Simulation summary

hybrid DFT (HSE06) gives wurtz-stannite Cu$_{2}$CdSiSe$_{4}$ (+6.75% shear strain between [100] and [001]) a computed bandgap of 1.5 eV. HSEsol gives the francium rubidium copper telluride FrRbCu$_{2}$Te$_{2}$ in C2/m a computed bandgap of 1.3 eV. hybrid DFT (HSE06) predicts that Cd$_{3}$Be$_{2}$S$_{4}$Se in R3m has a computed bandgap of 1.7 eV. HSE12 predicts that Ga$_{3}$N$_{2}$As in Imm2 (remark: doubtful) has a computed bandgap of 0.3 eV. hybrid DFT (HSE06) predicts that NbTi$_{2}$C$_{2}$N in P3m1 has a computed bandgap of 0.0 eV. hybrid DFT (HSE06) predicts that IrRu5CrTi in Amm2 (P = 16 GPa) has a computed bandgap of 0.0 eV. DFT-PBEsol gives the cesium rubidium telluride CsRb$_{3}$Te$_{2}$ in P-4m2 a computed bandgap of 1.8 eV. DD-r2SCANH gives the copper niobium oxide CuNbO$_{3}$ in C2/m (+2.4% biaxial strain in the (001) plane, other dimensions held) a computed bandgap of 2.4 eV. In experiments on unstrained CuNbO3 (C2/m), the band gap is 2.0 eV (approximate value). M06-SX predicts that Mg$_{4}$HgS$_{2}$Se$_{3}$ in R3m has a computed bandgap of 1.9 eV. DFT-PBEsol gives Zr2Ru3In in P4/mmm a computed bandgap of 0.0 eV. hybrid DFT (HSE06) predicts that Hg5SeTe4 in Imm2 has a computed bandgap of 0.0 eV. PBEsol+SOC gives intermetallic Mn$_{2}$CoGa in F-43m (+2.4% biaxial strain in the (001) plane) a computed bandgap of 0.0 eV. In experiments on unstrained Mn2CoGa (F-43m), the band gap is 0 eV (metallic, no gap). WC predicts that InAl$_{3}$As$_{2}$SbP in Pm (on the lattice of InGa3As2SbP) has a computed bandgap of 0.5 eV. DFT-PBEsol gives the cesium magnesium antimonide CsMg$_{4}$Sb$_{3}$ in P4/mmm a computed bandgap of 0.8 eV. TPSSh gives TlGaSSe in P63mc (+2.4% biaxial strain in the (0001) plane) (remark: doubtful) a computed bandgap of 0.3 eV. TM predicts that Mg$_{2}$ZnSSe$_{2}$ in P3m1 has a computed bandgap of 2.2 eV. DD-r2SCANH predicts that cubic perovskite silver tantalate has a computed bandgap of 3.8 eV. DFT-PBEsol gives In$_{3}$BP$_{3}$Sb in Amm2 a computed bandgap of 0.3 eV. DFT (r2SCAN) predicts that intermetallic BaSrAu$_{2}$Sn in C2 has a computed bandgap of 0.0 eV. hybrid DFT (HSE06) gives Cu2PtIn in I4/mmm a computed bandgap of 0.0 eV. DFT-PBEsol predicts that the barium calcium telluride Ba$_{4}$CaTe$_{5}$ in I4/mmm (+1.6% biaxial strain in the (110) plane) has a computed bandgap of 1.4 eV. GW (G0W0 from HSE06) gives Ag2In2SeSTe2 in C2 a computed bandgap of 1.2 eV. TASK gives the mercury zinc selenide HgZnSe$_{2}$ in P3m1 a computed bandgap of 0.7 eV. DFT (r2SCAN) gives the potassium rhodium selenide KRhSe$_{2}$ in P-3m1 a computed bandgap of 1.1 eV. hybrid DFT (HSE06) gives LuCN2F in Cmcm a computed bandgap of 4.2 eV. vdW-DF3-opt1 gives BiInSb$_{2}$S$_{6}$ in Cm a computed bandgap of 0.7 eV. HISS+SOC gives Al$_{5}$P$_{2}$As$_{2}$Sb in I-4m2 a computed bandgap of 1.7 eV. HISS gives BaPtAu4 in Cmmm (at 4 GPa) a computed bandgap of 0.0 eV. HSE06+D3(BJ) predicts that trigonal elemental selenium in P3$_{1}$21 (+3% uniaxial strain along [0001]) has a computed bandgap of 1.1 eV. In experiments on unstrained Se (hexagonal, P3121), the band gap is 1.77 eV. B3PW91 predicts that CaY2SnO6 in R3 has a computed bandgap of 5.6 eV. hybrid DFT (HSE06) predicts that the magnesium zinc sulfide MgZnS$_{2}$ in Pna2$_{1}$ has a computed bandgap of 4.0 eV. HSEsol gives the yttrium scandium indium nitride Y$_{2}$ScInN$_{4}$ in P4/mmm (-1.5% biaxial strain in the (001) plane) a computed bandgap of 0.7 eV.